Crystal; Space group; Method; Volume per atom [Å^3/atom]; experiment
Y2N; P-3m1, No. 164; r2SCAN; 21.1; -
Ca4N2HI; R-3m, No. 166; r²SCAN+rVV10; 19.1; -
GeSi3O5; Cmc21; HSE06; 19.8; -
strontium disilicide (SrSi2); P-3m1, No. 164; r²SCAN+rVV10; 23.2; SrSi2 (P4132): volume 23.26 Å³/atom (diffraction)
Ga2Be3Nb3; Cmcm, No. 63; r2SCAN; 13.4; -
AlSr3As3; Cmce, No. 64; PBEsol; 28.0; volume 28.48 Å³/atom (200 K, diffraction)
AlNbZr2B8; P6/mmm, No. 191; r2SCAN; 9.6; -
MnNdO4; I4_1/amd, No. 141; r²SCAN+U; 14.3; -
alpha-rubidium azide; -; r2SCAN; 18.6; -
Ga4La3Ba5O16; P1, No. 1; r²SCAN+rVV10; 15.6; -
inverse spinel Mn2FeO4; Imma; r2SCAN; 10.9; -
perovskite neodymium chromite; -; HSE06; 11.4; volume 11.33 Å³/atom (diffraction)